Compound  Space group  System  Functional  Remark  Result  measured
h-boron nitride  P63/mmc, No. 194  +0.5% axial strain in the [11-20] direction  HSE06 hybrid DFT  -  theoretical smallest direct gap 5.940 eV  BN (hexagonal (h-BN), P63/mmc): smallest direct gap 6.45 eV (film, doped, 300 K, photocurrent excitation spectroscopy)
Ag4Cl3Br  I-42m  -  HSE06 hybrid DFT  -  theoretical smallest direct gap 2.639 eV  -
Ba2Ta2O7 (barium tantalum oxide)  Imma, No. 74  under +3.6% shear between [001] and [010]  GW (G0W0@HSE06)  -  theoretical smallest direct gap 5.174 eV  -
boron monoselenide  R-3m, No. 166  ε_biax = +1% in the (0001) plane  DFT-LDA  -  theoretical smallest direct gap 2.753 eV  -
Pb2 S2 Se1 Sn2 Te1  Pm, No. 6  -  DD-RSH-CAM  -  theoretical smallest direct gap 1.212 eV  -
MgCd3S4  R3m  -1.5% biaxial strain in the (10-10) plane  HSE06 hybrid DFT  -  theoretical smallest direct gap 2.438 eV; total energy per atom referenced to zero strain 2.974 meV/atom; average in-plane stress (tensile positive) -1.280 GPa  -
Al2 As4 B1 Ga1  P3m1, No. 156  in the GaAl2BP4 lattice  HISS+SOC  -  theoretical smallest direct gap 1.273 eV  -
HgCd3Te4 (mercury cadmium telluride)  Amm2, No. 38  -  HSE06 hybrid DFT  -  theoretical smallest direct gap 0.996 eV  Cd0.75Hg0.25Te (alloy, F-43m): optical gap 1.03 eV (film, electrodeposited, annealed at 300 C, optical absorption)
Al2 B2 In1 N5  Imm2, No. 44  uniaxially strained by +3% along [001], zero transverse strain  DFT-LDA  -  theoretical smallest direct gap 2.085 eV  -
As1 B2 In4 N4 P1  Cm, No. 8  in the Ga4B2N4AsP lattice  HSEsol  -  theoretical smallest direct gap 1.011 eV  -
molybdenum trioxide  P63, No. 173  -  MS0  -  theoretical smallest direct gap 2.791 eV  MoO3 (orthorhombic alpha-MoO3, Pnma): smallest direct gap 3.2 eV (nanostructure, diffuse reflectance spectroscopy)
Ag2 Ba1 Mg1 O8 V2  P-3, No. 147  +2.25% axial strain in the [1-100] direction  HSE06 hybrid DFT  -  theoretical smallest direct gap 4.638 eV; total energy per atom referenced to zero strain 2.070 meV/atom; applied uniaxial stress (σ > 0 for tension) 2.157 GPa  -
Hf2 Pt2 S2 Se1 Te5  Cm, No. 8  -  HSE06 hybrid DFT  doubtful: it relaxed to a cell whose proportions differ from the given one's by over 8%  theoretical smallest direct gap 0.233 eV  -
Cs4AuCuAs2 (cesium gold copper arsenide)  C2/m, No. 12  at 4 GPa  HSE06 hybrid DFT  -  theoretical smallest direct gap 1.522 eV  -
Cu4 K1 Nb2 S8 Tl1  Pm, No. 6  ε_biax = +1% in the (100) plane  DD-RSH-CAM+SOC  -  theoretical smallest direct gap 3.086 eV  -
YScCu2O2Se2  P4mm  -  HSE06 hybrid DFT  -  theoretical smallest direct gap 2.318 eV  -
CuAu-type copper indium diselenide  -  -  HSE12s  -  theoretical smallest direct gap 0.898 eV  CuInSe2 (chalcopyrite, I-42d): band gap 1.04 eV
dicalcium silicate  C2/c, No. 15  -  HSE06 hybrid DFT  -  theoretical smallest direct gap 6.356 eV  -
cotunnite HfO2  Pnma  +2.4% biaxial strain in the (001) plane  HSE06 hybrid DFT  -  theoretical smallest direct gap 5.085 eV; total energy per atom referenced to zero strain 14.97 meV/atom; average in-plane stress (tensile positive) 9.613 GPa  unstrained HfO2 (phase not stated): smallest direct gap 5.9 eV
Ga2 S1 Se1  R3m, No. 160  -0.5% axial strain in the [1-100] direction  HSE06+D3(BJ)  -  theoretical smallest direct gap 2.120 eV; total energy per atom referenced to zero strain 0.185 meV/atom; applied uniaxial stress (σ > 0 for tension) -0.531 GPa  -
Cu2InAlSe4 (copper indium aluminum selenide)  I-4, No. 82  -  M06-2X  -  theoretical smallest direct gap 4.282 eV  -
Sc5Al2N7 (scandium aluminum nitride)  R-3m, No. 166  ε_biax = +1.5% in the (0001) plane  HISS  -  theoretical smallest direct gap 3.214 eV  -
MgCd2ZnO4 (magnesium cadmium zinc oxide)  P3m1, No. 156  -  HSE06 hybrid DFT  -  theoretical smallest direct gap 1.516 eV  -
KNaCdS2  P2/c  -  DSH+SOC  -  theoretical smallest direct gap 3.943 eV  -
Al4 As1 P1 Sb2  P-4m2, No. 115  -  MS2  -  theoretical smallest direct gap 1.069 eV  -
OCl2  I41/amd  -  HSE06+D3(BJ)  -  theoretical smallest direct gap 3.087 eV  -
Mg3ZnO4 (magnesium zinc oxide)  P3m1, No. 156  (0001)-plane biaxial strain: +1.5%, cell clamped out of plane  PBE0  -  theoretical smallest direct gap 4.463 eV  -
As2 In5 P3  Imm2, No. 44  -  M06-HF  -  theoretical smallest direct gap 4.921 eV  As2 In5 P3 (alloy, F-43m): band gap 0.93 eV (film, 4 K, photoluminescence)
SiC  P42/mnm  -1.6% biaxial strain in the (001) plane  r2SCANh  -  theoretical smallest direct gap 3.514 eV  unstrained SiC (cubic, F-43m): smallest direct gap 6.0 eV (300 K)
tetragonal PbTiO3  P4mm  -  DFT-LDA  -  theoretical smallest direct gap 2.720 eV  -
Cs2PdH2 (cesium palladium hydride)  I4/mmm, No. 139  -  HSE06 hybrid DFT  -  theoretical smallest direct gap 2.063 eV  -
beta-Al2TiO5  Cmcm  -2.4% uniaxial strain along [010]  HSE06 hybrid DFT  -  theoretical smallest direct gap 4.999 eV  -